Calculated properties

SiOCH, modeled as methylated amorphous SiO<sub>2</sub> with 2.8 Si-CH<sub>3</sub> and 1.4 OH per nm², reaction O-H* + HfCp(OMe)3 → O-Hf(C5H5)(OMe)2* + MeOH (HfCp(OMe)3 = (cyclopentadienyl)trimethoxohafnium), 1.45 nm² of surface per supercell by HSE06-D3(BJ)//r²SCAN+rVV10 (remark: not checked against measurements; one patch of a glass that a learned potential made; the slab may have a lower form) => adsorbed-product state energy with respect to the isolated reactants -1.37 eV, net reaction energy with reactants and products at infinite separation -0.96 eV, E<sub>des</sub> of the gaseous product 0.41 eV
amorphous HfO2 with 6.7 OH per nm², reaction O-H* + HfCp2Cl2 → O-Hf(C5H5)2Cl* + HCl (HfCp2Cl2 = dichlorobis(cyclopentadienyl)hafnium) at a full inhibitor layer of acetylacetone (enol) (bound by Hacac + OH* → C5H7O2* + H2O; 3.3 per nm²), less one molecule per cell,, 1.19 nm² cell by optB88-vdW//r²SCAN+rVV10 (remark: not checked against measurements; a spectator ligand has slipped on or left its metal; one patch of a glass that a learned potential made) => net reaction energy with reactants and products at infinite separation 2.29 eV
hydroxylated α-Al2O3(0001), with 15.3 bridging OH per nm², O atom (in F4HMoO; bonded to H and Mo; accepting 2 H bonds from O) of the adsorbed product of the step O-MoF5* + H2O → O-MoF4(OH)* + HF (earlier: MoF6 binds at O-H and loses F as HF), coverage 0.73 per nm² by r²SCAN ΔSCF on r²SCAN+rVV10 geometries (remark: not checked against measurements; the product may have lower forms) => initial-state term of ΔE<sub>B</sub>(O 1s) relative to O attached to 2 H in H<sub>2</sub>O gas 0.29 eV
Pca2_1 HfO<sub>2</sub>(001) ferroelectric capacitor with Si-terminated CoSi<sub>2</sub>(001) electrodes under short-circuit boundary conditions, 8 cation layers thick, fluorite-type CoSi<sub>2</sub> strained to match the film, abrupt interfaces, single domain, polarization relative to cubic fluorite by self-consistent HSE06 on r²SCAN+rVV10 geometries (remark: not checked against measurements; the electrode is strained by up to 5.6%; a hybrid is unreliable in the metal) => out-of-plane internal field E<sub>int</sub> in the film (positive if parallel to the polarization) -0.5 MV/cm
gas-phase reaction SiF3(NHiPr) → SiF3(NH2) + propene by CCSD(T)//PBE0-D3(BJ) (remark: not checked against measurements) => single-step barrier height in enthalpy at 298 K 302.7 kJ mol⁻¹
tetragonal ZrO<sub>2</sub> in P42/nmc with Ca at 3.12% of the cation sites, compensating O vacancies at 1.56% and non-compensating O vacancies at 1.56% of the O sites, stress-free, Zr<sub>31</sub>CaO<sub>62</sub> SQS supercell, one configuration by HSE06 (remark: the same calculation in r2SCAN+rVV10 missed its lab check) => mean static dielectric constant at fixed strain 50.5, ε<sub>min</sub>^S (static, smallest principal value) 20.6, intermediate principal static dielectric constant at constant strain 62.8, maximum principal value of the clamped static dielectric tensor (constant strain) 67.9
acetic acid adsorbed on TiN(111), with a full layer of O in the places of the next N, and H on one O in three, undissociated, 1.08 molecules/nm² by r²SCAN+rVV10 (remark: an idealized termination) => deformation energy of the surface 0.10 eV, ΔE<sub>def</sub> of the adsorbate 0.10 eV, interaction energy of the deformed adsorbate and surface -1.17 eV, non-local dispersion part of the adsorption energy -0.23 eV
amorphous InGaZnO4 (cooled at 3 K/ps), H that isn't a hydroxyl's at interstitial H (charge 0; with a neutral H atom or a hole on O) by LAK on r²SCAN geometries (remark: a learned potential made the glass; such forms are almost never the stable ones; most sites ionize in HSE06) => mean value of the isotropic ¹H hyperfine parameter over 13 sites 891 MHz, lowest isotropic hyperfine constant of ¹H across 13 sites 659 MHz, maximum isotropic ¹H hyperfine coupling constant over 13 sites 1157 MHz, spread (1 s.d.) of the isotropic hyperfine constant a<sub>iso</sub> of ¹H among 13 sites 157 MHz, isotropic ¹H hyperfine coupling (mean over the 3 sites where it's bonded to 1 Ga and 1 Zn) 876 MHz, isotropic ¹H hyperfine coupling (mean over the 3 sites where it's bonded to 1 Zn) 983 MHz
the second transition state in the aqueous cleavage of the Si-C bond of Si(OH)F2-CH3 (a cluster model of a low-k organosilicate) by F⁻, 3 further explicit waters, etchant at 1 mol/L, associative path; at this point: Si-O forms, Si-C breaks and H transfer by B3LYP-D4/C-PCM => distance between the central Si and the leaving C 2.202 Å, imaginary-mode frequency ν<sub>i</sub> (magnitude) 1489 cm⁻¹, bond-forming Si–O distance 1.861 Å, forming bond–leaving group bond angle 78 degrees
ZnO (P63mc), slip by 1/3[1-100] on (0001), in the glide set, with 2×10²⁰ free electrons per cm³ by PBEsol on r²SCAN geometries (remark: not checked against measurements) => γ<sub>usf</sub> with in-plane atomic positions held fixed and relaxation along the plane normal 952 mJ/m², generalised stacking fault energy at complete slip, with relaxation restricted to the normal direction 52.4 mJ/m²
sublimation Zn3(C6H12NO)3(Me)3(s) → Zn3(C6H12NO)3(Me)3(g) (C6H12NO has SMILES CC([O-])=NC(C)(C)C), molecular solid, P-1, 2 f.u. per primitive cell by r²SCAN-D4//rev-vdW-DF2 (remark: the same calculation in rev-vdW-DF2 missed its lab check on differences between like compounds) => static energy of sublimation ΔE<sub>sub</sub>, phonons and molecular vibrations excluded 141.0 kJ mol⁻¹, sublimation enthalpy at 298 K, estimated as the static lattice energy magnitude minus 2RT 136.0 kJ mol⁻¹, dispersion component (D4) of the static energy of sublimation 97.4 kJ mol⁻¹
short-circuited RuAl(110)/wurtzite GaN(0001)/RuAl(110) capacitor, 8 cation planes thick, CsCl-type RuAl strained to fit the film, abrupt single-domain model, at the interface that the polarization points toward by r²SCAN+rVV10 (remark: not checked against measurements; the electrode is strained by up to 7.6%; the film reconstructed here) => height of the first electrode layer above the film's outermost cations 2.44 Å, interface-plane rumpling on the electrode side 0.37 Å, area-normalized Bader charge of the adjacent half-electrode -0.85 e/nm², average atoms-in-molecules (AIM) charge q(N) of the film's outermost nitrogen -1.56 e, maximum height of the film's N atoms above its outermost cation plane -0.68 Å
gas-phase dissociative electron attachment e⁻ + BMe(OEt) → B(OEt) + CH3⁻ by PBE0-D3(BJ)//ωB97X-D3(BJ) (remark: not checked against measurements) => thermochemical reaction threshold ΔE(0 K) 2.68 eV
atomic Cl adsorbed on Sc/Si-terminated ScSi(010) (axes c < a < b) by rev-vdW-DF2 (remark: the program warned about an electronic state) => shortest interfacial Cl–Sc bond, adsorbate Cl to surface Sc 2.62 Å
CoCl_ad → Co_ad + Cl_ad on CoAl (110) (Al/Co termination) by rev-vdW-DF2 (remark: this method puts whole depositions too far uphill; the program warned about an electronic state) => reaction energy relative to isolated adsorbed species, without coadsorbate interactions -0.03 eV
nickel monoaluminide (Pm-3m, no. 221), (301) facet, unreconstructed, vicinal to Al-terminated (100), second most stable step-edge termination (PBEsol, mid-range chemical potentials), lowest-coordinated atom 6-fold Al, excess of 0.5 Al atoms per period relative to bulk plus terraces by PBEsol (remark: not checked against measurements) => E<sub>vac</sub> − E<sub>F</sub> 4.21 eV [lab value: NiAl (CsCl structure (B2), Pm-3m): work function = 4.81 eV ((110) face, photoemission low-energy cutoff)]
hydroxylated monoclinic ZrO2(-111), with 4.5 bridging OH per nm², carrying the product of O-H* + Ru(EtCp)2 → O-Ru(EtCp)* + EtCpH, reaction Ru(EtCp)* + H2 → RuH(EtCp)* + H* (with that H on an atom that held the fragment), at a gas pressure of 10 Pa, in a 1.33 nm² simulation cell by transition-state theory on r²SCAN+rVV10 (remark: not checked against measurements; the precursor's own reaction is doubtful; the product can fall back, so it assumes a further step that takes 1 s) => log10 of the net rate per site in s⁻¹ at 150 °C, ignoring competing reactions -13.3, log10 of the net rate per site in s⁻¹ at 250 °C, ignoring competing reactions -12.8, log10 of the net rate per site in s⁻¹ at 350 °C, ignoring competing reactions -12.4, log10 of the net rate per site in s⁻¹ at 450 °C, ignoring competing reactions -12.1
a-Ta<sub>2</sub>O<sub>5</sub> with an OH site density of 4.7 sites/nm², reaction C5H13O2Si* + H2O → C5H14O3Si + H* at a full inhibitor layer of trimethoxy(propyl)silane (bound by Si(nPr)(OMe)3 + H* → SiC5H13O2* + CH4O; 1.6 per nm²), 1.27 nm² of surface per supercell by rev-vdW-DF2//r²SCAN+rVV10 (remark: r2SCAN+rVV10 missed its lab check on layers' densities and losses; one patch of a glass that a learned potential made; other bonds change too; the slab has a lower form) => activation barrier relative to the adsorbed state 2.47 eV, E<sub>TS</sub> relative to the separated reactants 1.97 eV, adsorbed-product state energy with respect to the isolated reactants -0.10 eV, net reaction energy with reactants and products at infinite separation 1.37 eV, E<sub>des</sub> of the gaseous product 1.46 eV
Si(100) (2×1) reconstructed surface with every dimer atom capped by one H, reaction Si-H* + SiH3Cl → Si-SiH2Cl* + H2, 1.18 nm² of surface per supercell by rev-vdW-DF2//r²SCAN+rVV10 (remark: not checked against measurements) => adsorbed-product state energy with respect to the isolated reactants -0.31 eV, net reaction energy with reactants and products at infinite separation -0.27 eV, E<sub>des</sub> of the gaseous product 0.04 eV
otherwise H-covered Ge(001)-2×1, reaction Si3H8(g) → Si2H5* + SiH3* (dissociative adsorption) at the two atoms of one dimer (bare Ge and bare Ge), 2.56 nm² cell by HSE06-D3(BJ)//r²SCAN+rVV10 (remark: not checked against measurements) => reactant adsorption energy (negative if bound) -0.72 eV, energy of reaction from isolated reactants to product, at the best site identified -2.50 eV
gas-phase dissociative electron attachment e⁻ + VO(OMe)2 → VO(OMe)⁻ + OCH3 by ωB97M-V//ωB97X-D3(BJ) (remark: not checked against measurements; unsure, as CCSD(T) disagrees) => thermochemical reaction threshold ΔE(0 K) 2.87 eV
gas-phase conversion of Ni(CH<sub>2</sub>CHCH<sub>2</sub>)<sub>2</sub> to Ni(CH<sub>2</sub>CHCH<sub>2</sub>)(SiH<sub>3</sub>) via silylation by Si<sub>2</sub>H<sub>6</sub> with release of SiH<sub>3</sub>CH<sub>2</sub>CHCH<sub>2</sub> by ωB97X-D3(BJ) => 298 K reaction entropy at 1 bar 55.3 J/(mol K), ZPE contribution to the enthalpy of reaction -0.6 kJ mol⁻¹
a regular Hf-O bond near the interface of amorphous HfO2 on amorphous InGa3Zn2O8, 1.6 Å into the amorphous HfO2 from interface 2, total charge 0, reaction: Hf-O + HF → Hf-F + H-O by RPBE (remark: one path at one site in one model; not checked against measurements) => energy change from the isolated neutral site and gaseous HF to the final state 0.49 eV
dipolar dissociation (DD) channel e + Ta(SiCl<sub>3</sub>)Cl<sub>4</sub> → Cl⁻ + [Ta(SiCl<sub>3</sub>)Cl<sub>3</sub>]⁺ + e (gas phase, rearranged cation) by B2GP-PLYP-D3(BJ)//ωB97X-D3(BJ) (remark: not checked against measurements) => thermochemical reaction threshold ΔE(0 K) 7.49 eV